{"compound": "Nb3 O9 Sn2", "space_group": "I23", "method": "DFT (r2SCAN)", "largest atomic moment [μB]": 0.16, "magnetisation [T]": 0.06, "size of the spin polarisation at Fermi level [%]": 74, "lead of parallel spins over the best other order [meV per magnetic atom]": 6}
{"compound": "N3 O6 Ti7", "space_group": "P-31m", "method": "DFT (r2SCAN)", "remark": "the magnetic order is undecided", "largest atomic moment [μB]": 0.25, "magnetisation [T]": 0.05, "size of the spin polarisation at Fermi level [%]": 34, "lead of parallel spins over the best other order [meV per magnetic atom]": 1}
{"compound": "Hf1 Ti5 Zr3", "space_group": "P-6m2", "method": "DFT (r2SCAN)", "largest atomic moment [μB]": 0.76, "magnetisation [T]": 0.02, "size of the spin polarisation at Fermi level [%]": 1, "lead of parallel spins over the best other order [meV per magnetic atom]": -14}
{"compound": "Cu1 La1 O6 Sr1 Ti1", "space_group": "P2/c", "method": "DFT (r2SCAN)", "largest atomic moment [μB]": 0.68, "magnetisation [T]": 0.00, "size of the spin polarisation at Fermi level [%]": 0.00, "lead of parallel spins over the best other order [meV per magnetic atom]": -50}
{"compound": "CaYNiTaO6", "space_group": "P21", "method": "r2SCAN+U", "largest atomic moment [μB]": 1.71, "magnetisation [T]": 0.00, "lead of parallel spins over the best other order [meV per magnetic atom]": -5}
{"compound": "CaMnCrO4", "space_group": "Pc", "method": "r2SCAN+U", "largest atomic moment [μB]": 3.35, "magnetisation [T]": 0.00, "lead of parallel spins over the best other order [meV per magnetic atom]": -20}
{"compound": "Cu2 Li1 Nd5 O42 S6 Ta1 Te6", "space_group": "P1", "method": "r2SCAN+U", "remark": "4f moments left out; the magnetic order is undecided", "largest atomic moment [μB]": 0.72, "magnetisation [T]": 0.01, "lead of parallel spins over the best other order [meV per magnetic atom]": 0.0}
{"compound": "As2 Ni1 O4", "space_group": "P42/mbc", "method": "DFT (r2SCAN)", "largest atomic moment [μB]": 1.64, "magnetisation [T]": 0.00, "lead of parallel spins over the best other order [meV per magnetic atom]": -12}
{"compound": "Nd2Ir2O7 (neodymium iridate)", "space_group": "Imm2", "method": "DFT (r2SCAN)", "remark": "4f moments left out", "largest atomic moment [μB]": 0.34, "magnetisation [T]": 0.00, "size of the spin polarisation at Fermi level [%]": 0.00, "experiment": "Nd2Ir2O7 (pyrochlore, Fd-3m): ordered moment 2.4 μB (powder, for Nd, neutron scattering)"}
{"compound": "Cu1 Ga7 O28 Ti8", "space_group": "P1", "method": "hybrid DFT (HSE06)", "largest atomic moment [μB]": 1.04, "magnetisation [T]": 0.04}
{"compound": "Cs1 Se3 Ta3", "space_group": "P63/m", "method": "DFT (r2SCAN)", "largest atomic moment [μB]": 0.39, "magnetisation [T]": 0.00, "size of the spin polarisation at Fermi level [%]": 0.00, "lead of parallel spins over the best other order [meV per magnetic atom]": -33}
{"compound": "Ga1 Sc2 Ti1", "space_group": "P-3m1", "method": "DFT (r2SCAN)", "remark": "the magnetic order is undecided", "largest atomic moment [μB]": 1.13, "magnetisation [T]": 0.14, "size of the spin polarisation at Fermi level [%]": 32}
{"compound": "Ca5 Li1 O9 V3", "space_group": "Cm", "method": "hybrid DFT (HSE06)", "remark": "the magnetic order is undecided", "largest atomic moment [μB]": 2.19, "magnetisation [T]": 0.11, "lead of parallel spins over the best other order [meV per magnetic atom]": -36}
{"compound": "Al11 O24 V4", "space_group": "R3", "method": "hybrid DFT (HSE06)", "remark": "the magnetic order is undecided", "largest atomic moment [μB]": 1.52, "magnetisation [T]": 0.17, "lead of parallel spins over the best other order [meV per magnetic atom]": -1}
{"compound": "Ni2 Pd1", "space_group": "P2/m", "method": "DFT (r2SCAN)", "largest atomic moment [μB]": 1.00, "magnetisation [T]": 0.64, "size of the spin polarisation at Fermi level [%]": 65, "lead of parallel spins over the best other order [meV per magnetic atom]": 14}
{"compound": "Al3 Cu1 La1", "space_group": "P4/nmm", "method": "DFT (r2SCAN)", "remark": "the magnetic order is undecided", "largest atomic moment [μB]": 0.15, "magnetisation [T]": 0.06, "size of the spin polarisation at Fermi level [%]": 32}